Computed values

- SiZrO4 in Cmmm: rigid-ion Morse (force field) (remark: doubtful: it relaxed to a cell whose proportions differ from the given one's by over 8%) volume 10.5 Å^3/atom; vs expt.: SiZrO4 (I41/amd): volume = 10.99 Å³/atom (diffraction)
- B4N3P in P-6m2: GFN1-xTB (tight binding) (remark: doubtful: it relaxed to a cell whose proportions differ from the given one's by over 8%; without LO-TO splitting) highest Γ-point phonon frequency 1801 cm⁻¹
- Zr₄AlIn in P6̄m2, no. 187: GGA-PBEsol calculated E_gap 0.00 eV
- ScGa₃C₃ in P6₃/mmc, no. 194: GGA-PBE bulk modulus B0 150 GPa
- CsCl-type CsAu in Pm3̄m, no. 221, +1.2% uniaxial strain along [001]: GGA-PBE ρ 6.516 g/cc, average nearest-neighbor distance 3.794 Å, shortest bond length from Au to its first coordination sphere 3.794 Å, maximum distance from Au to its first-shell neighbors 3.794 Å, average strain perpendicular to the loading direction -0.285 %; vs expt.: unstrained CsAu (CsCl type, Pm-3m): density = 7.065 g/cm³
- BaPbHf₂O₆ in Pmm2, no. 25: HSE06@PBE calculated minimum direct band gap 4.988 eV
- Mg₄CaO₅ in Immm, no. 71: GGA-PBE harmonic mean of the directional hole effective masses 0.835 m₀
- HfNbO4 in Pc: GGA-PBEsol volume 10.6 Å^3/atom
- W₃MoSe₈ in Pmm2, no. 25, +3% uniaxial strain along [010]: PBE+D3(BJ) (remark: doubtful) CBM effective mass 0.75 m₀
- FeSe, nanosheet, +1% biaxial strain in its plane: GGA-PBEsol (remark: doubtful; without LO-TO splitting) highest Γ-point phonon frequency 341 cm⁻¹
- hexagonal InN: GGA-PBE bulk modulus B0 121 GPa; vs expt.: bulk modulus = 125.5 GPa (powder, x-ray diffraction in a diamond-anvil cell)
- CoTiO₂Br₂, nanosheet, +1% uniaxial strain in its plane, at right angles to a shortest lattice vector: GGA-PBEsol net magnetic moment μ 0.49 Bohr magnetons per atom